Calculated properties

crystal	symmetry	case	observed	functional	remark	result
NbZrCN	P4/mmm	at 8 gigapascals	-	PBE	-	theoretical E_gap 0.00 eV
orthorhombic NiGe	Pnma	+1.6% uniaxial strain parallel to [100]	-	r2SCAN	-	N(E) within ~0.2 eV of EF 0.255 states/eV per atom
wurtzite SiGe	-	-	-	r2SCAN	-	mean atomic volume 21.4 Å^3/atom
Ti₂S₃Se	P3m1	-	-	PBE+rVV10L	-	ΔHf -1.16 eV/atom
rock salt NbC	Fm3̄m	-	zone-centre TO phonon 17 THz (zone-centre optical mode, TO and LO not distinguished)	PBEsol	without LO-TO splitting	highest-frequency Γ mode without LO–TO splitting 545 1/cm
Zr4CN3	Pm-3m	at 7.5 GPa	-	PET-MAD-S 1.6 (machine-learned potential)	-	bulk modulus B0 249 GPa
SrCaHf₂O₆	P4/mmm	-	-	r2SCAN	-	mean atomic volume 13.8 Å^3/atom
TaWCr2N2	P4mm	-	-	PET-OMat-S (machine-learned potential)	-	bulk modulus B0 305 GPa
B1 InP	-	-	InP (F-43m): Debye temperature 420 K; InP (zincblende, F-43m): longitudinal speed of sound 5.13 km/s (300 K), transverse speed of sound 3.1 km/s (300 K)	PBE	-	polycrystalline P-wave velocity 4.617 km s⁻¹; speed of sound (shear waves, polycrystal) 2.491 km s⁻¹; θD from elastic constants 298.9 K
GeSi₃O₈	P3	-1.6% uniaxial strain parallel to [0001]	-	MACE-MPA-0 (machine-learned potential)	-	E_strain 2.568 meV/atom; uniaxial stress σ (positive in tension) -3.040 GPa
TiSiO₄	C2	biaxially strained by +1.5% in the (001) plane	-	HSEsol	-	theoretical E_gap 5.34 eV
InGa₂AlP₄	Pm	-	-	PET-OMat-S (machine-learned potential)	-	mean atomic volume 22.2 Å^3/atom
CaS₃	Pmm2	-	-	PBE	doubtful: the k-mesh, or the interpolation on it, may be too coarse	mean atomic volume 22.2 Å^3/atom
Bi2Te3	-	sheet	-	PBE	-	conduction-band effective mass 0.09 m_0
MoTiCr₂N₄	P2/m	constrained to the HfTiCr₂N₄ lattice	-	r2SCAN	doubtful	magnetic moment per atom 0.43 Bohr magnetons per atom
rutile TiO₂	P4₂/mnm	-	volume 10.39 Å³/atom (300 K, diffraction)	rigid-ion Morse (force field)	-	mean atomic volume 10.5 Å^3/atom
SnCl2	-	sheet, on the lattice of PbCl2	-	HSE06@PBE	-	theoretical min. direct gap 4.169 eV
Al₂NP	P3m1	biaxially strained by -2% in the (0001) plane	-	LDA	-	mean atomic volume 14.3 Å^3/atom
Cd₂ZnTe₃	P3m1	-	-	PBE	-	bulk modulus B0 37 GPa
Zr3TaAl2C2	P3m1	+1.5% uniaxial strain along [0001]	-	PW91	-	mean atomic volume 16.6 Å^3/atom
CuSnO₃	R32	-	-	LDA	-	magnetic moment per atom 0.20 Bohr magnetons per atom
PbSb2O6-type CaSb₂O₆	P3̄1m	biaxially strained by +2.4% in the (101̄0) plane, cell otherwise fixed	-	PBEsol	-	direction-averaged hole mass mh (harmonic mean) 3.498 m_0; E_strain 10.17 meV/atom; average in-plane stress (tensile positive) 4.903 GPa
BiSb₅Se₆	P3m1	-	-	MACE-MPA-0+D3(BJ) (machine-learned potential)	without LO-TO splitting	highest-frequency Γ mode without LO–TO splitting 193 1/cm
Ga₄InN₅	R3̄m	biaxially strained by +1% in the (0001) plane	-	PBEsol	-	conduction-band effective mass 0.22 m_0
diamond-cubic Ge	Fd3̄m	at 8 gigapascals	Ge (diamond, Fd-3m) at ambient pressure: bulk modulus 75 GPa (300 K)	GFN1-xTB (tight binding)	-	bulk modulus B0 109 GPa
Mg5ZnS6	C2/m	+2% uniaxial strain along [100], other dimensions held	-	HSE06@PBE	-	theoretical min. direct gap 3.092 eV
PtPdSe4	P21/c	+0.8% uniaxial strain along [001]	-	PBEsol	-	mean atomic volume 21.8 Å^3/atom
Fe₃Ni₄	C2/m	-	-	PBE	-	a-axis lattice constant 10.79 Å; b 2.527 Å; c-axis length 6.186 Å; volumetric mass density 8.446 g/cc; mean nearest-neighbour (NN) spacing 2.485 Å; conventional unit cell angle β 110.3 deg
antiperovskite Fe₃PdN	-	-	-	revTPSS	-	N(E) within ~0.2 eV of EF 0.739 states/eV per atom; spin polarisation of the electronic states near the Fermi level -68.90 %; maximum site-projected spin moment 2.610 μB
GeSi3	Cm	-	-	r2SCAN	-	theoretical min. direct gap 0.912 eV
Hf₂TiO₆	P3̄m1	-	-	SCAN	-	conduction-band effective mass 2.21 m_0
TaW	P2/m	-	-	PET-MAD-S 1.6 (machine-learned potential)	-	mean atomic volume 16.9 Å^3/atom